{"formula": "trigonal Zn₂PI", "sg": "P3m1", "xc": "LDA", "electron band mass [m₀]": 0.18}
{"formula": "trigonal Na₂VF₆", "sg": "P-3m1", "xc": "BLYP", "remark": "doubtful: it includes the strain energy of another functional's geometry", "enthalpy of formation [eV atom⁻¹]": -2.90}
{"formula": "Ge3Si", "sg": "P3m1", "xc": "PET-OMAD-S (machine-learned potential)", "volume [Å^3/atom]": 22.0}
{"formula": "trigonal PtIrAgCu", "sg": "P3m1", "xc": "MACE-MPA-0 (machine-learned potential)", "elastic modulus C44 [GPa]": 40.65, "ν_H": 0.346, "v_L (polycrystal) [km/s]": 4.041, "v_t (polycrystal) [km/s]": 1.960, "Debye temperature (elastic) [K]": 265.6}
{"formula": "TaRuCoAl", "sg": "P4mm", "xc": "PBEsol", "enthalpy of formation [eV atom⁻¹]": -0.49}
{"formula": "orthorhombic Ga₂Al₂AsP₃", "sg": "Fmm2", "xc": "PBEsol", "cell length a [Å]": 7.791, "b-axis length [Å]": 7.794, "length of lattice vector c [Å]": 11.01, "mass per unit volume [g/cm3]": 3.589, "nearest-neighbor distance averaged over all atoms [Å]": 2.373}
{"formula": "Hf2Au", "sg": "I4/mmm", "xc": "PBEsol", "volume [Å^3/atom]": 19.8, "lab value": "volume 20.19 Å³/atom (diffraction)"}
{"formula": "tetragonal TiMoIr₃Co₃", "sg": "P-4m2", "case": "+2% biaxial strain parallel to (001), zero out-of-plane strain", "xc": "PET-MAD-S 1.6 (machine-learned potential)", "E(ε) − E(0) [meV/atom]": 18.19, "⟨σ_∥⟩ (tension positive) [GPa]": 10.79}
{"formula": "orthorhombic In₃AlSbN₃", "sg": "Pmm2", "xc": "PBE", "mass per unit volume [g/cm3]": 5.989, "nearest-neighbor distance averaged over all atoms [Å]": 2.158, "cell length a [Å]": 3.698, "b-axis length [Å]": 7.344, "length of lattice vector c [Å]": 5.464, "average nearest-neighbor distance at the 4-coordinate N site [Å]": 2.200}
{"formula": "rhombohedral InP", "sg": "R-3m", "xc": "PBE", "enthalpy of formation [eV atom⁻¹]": -0.13, "lab value": "InP (F-43m): formation enthalpy -88.7 kJ/mol, or -0.46 eV/atom (298 K)"}
{"formula": "orthorhombic perovskite LaScO₃", "case": "biaxial ε_∥ = -1.2%, (001) plane", "xc": "PBE", "longest La–X distance (X = first-shell neighbor) [Å]": 2.890, "out-of-plane strain ε_⊥ for the (001) orientation [%]": 0.954}
{"formula": "monoclinic SiO₂", "sg": "C2/m", "xc": "MACE-MPA-0 (machine-learned potential)", "volume [Å^3/atom]": 9.3, "lab value": "SiO2 (P3221): volume 12.55 Å³/atom (diffraction)"}
{"formula": "rhombohedral In₄GaAl₂As₇", "sg": "R3m", "xc": "PBE", "mass per unit volume [g/cm3]": 4.868, "nearest-neighbor distance averaged over all atoms [Å]": 2.559, "cell length a [Å]": 4.238, "length of lattice vector c [Å]": 72.84, "average nearest-neighbor distance at the 4-coordinate As site [Å]": 2.599}
{"formula": "rhombohedral Ti₅CN₄", "sg": "R-3m", "case": "biaxial ε_∥ = -3%, (11-20) plane", "xc": "PET-OMat-S (machine-learned potential)", "E(ε) − E(0) [meV/atom]": 31.38, "⟨σ_∥⟩ (tension positive) [GPa]": -18.09}
{"formula": "monoclinic Sn₃Ge₄SeTe₆", "sg": "Cm", "xc": "LDA", "hole effective mass m_h* harmonically averaged over directions [m₀]": 0.203}
{"formula": "tetragonal Cd₂PbP₂", "sg": "P-4m2", "case": "same cell size and shape as Mg₂PbP₂", "xc": "LDA", "density of states within about 0.2 eV of the Fermi energy [states/eV per atom]": 0.452}
{"formula": "Mo2RhPt", "sg": "P3m1", "xc": "MACE-MPA-0 (machine-learned potential)", "volume [Å^3/atom]": 15.4}
{"formula": "rhombohedral Zn₂STe", "sg": "R3m", "case": "biaxial ε_∥ = +0.8%, (0001) plane", "xc": "HSE06@PBE", "calculated E_gap [eV]": 1.15, "lab value": "unstrained ZnS0.5Te0.5 (alloy): band gap 2.36 eV"}
{"formula": "rhombohedral GaSc₃O₆", "sg": "R3", "case": "biaxial ε_∥ = -0.5%, (0001) plane", "xc": "PBEsol", "calculated lowest direct bandgap [eV]": 4.413}
{"formula": "tetragonal VTaO₄", "sg": "I4₁md", "xc": "LDA", "density of states within about 0.4 eV of the Fermi energy [states/eV per atom]": 0.381, "spin polarization near the Fermi level [%]": 85.18, "maximum site-projected spin moment [μ_B]": 1.696}
{"formula": "tetragonal WO₃", "sg": "P-42₁m", "xc": "WC", "volume [Å^3/atom]": 14.0, "lab value": "WO3 (P21/c): volume 13.22 Å³/atom (diffraction)"}
{"formula": "orthorhombic VGeSn", "sg": "Fdd2", "xc": "SevenNet-l3i5 (machine-learned potential)", "enthalpy of formation [eV atom⁻¹]": 0.09}
{"formula": "CuMnSb", "sg": "I-4m2", "case": "+3% uniaxial strain along [110]", "xc": "PBEsol", "volume [Å^3/atom]": 17.9}
{"formula": "tetragonal MgCr₂O₄", "sg": "I4₁/amd", "case": "biaxial ε_∥ = +3%, (001) plane", "xc": "mBJ", "electron band mass [m₀]": 1.90}
{"formula": "monoclinic SnMoTe₄", "sg": "P2₁/m", "case": "P = 2 GPa", "xc": "PBE+D3(BJ)", "density of states within about 0.4 eV of the Fermi energy [states/eV per atom]": 0.585}
{"formula": "orthorhombic AuInSn", "sg": "Amm2", "case": "uniaxial [001] strain of +1%", "xc": "PBEsol", "calculated E_gap [eV]": 0.00}
{"formula": "ilmenite-type MnSnO₃", "case": "biaxial ε_∥ = -2.25%, (0001) plane", "xc": "HSE06", "calculated E_gap [eV]": 2.52}
{"formula": "tetragonal TaVSe₅", "sg": "I4mm", "case": "P = 2 GPa", "xc": "PBE", "density of states within about 0.2 eV of the Fermi energy [states/eV per atom]": 0.652}
{"formula": "Ta2Si2CGe3", "sg": "Cmm2", "xc": "r2SCAN+rVV10", "density of states within about 0.4 eV of the Fermi energy [states/eV per atom]": 0.425}
{"formula": "orthorhombic SnSiO₄", "sg": "Cmmm", "case": "uniaxial [100] strain of -0.8%", "xc": "PBEsol", "longest Si–X distance (X = first-shell neighbor) [Å]": 1.871, "avg. transverse strain ε_T [%]": 0.178}
{"formula": "HfZrGe2O8", "sg": "P2", "case": "+3.38% shear strain between [010] and [001]", "xc": "mBJ", "remark": "doubtful", "electron band mass [m₀]": 1.42}
{"formula": "rhombohedral Ge₂BiSb₃Te₈", "sg": "R3m", "case": "biaxial ε_∥ = +0.75%, (0001) plane", "xc": "optB88-vdW", "volume [Å^3/atom]": 33.7}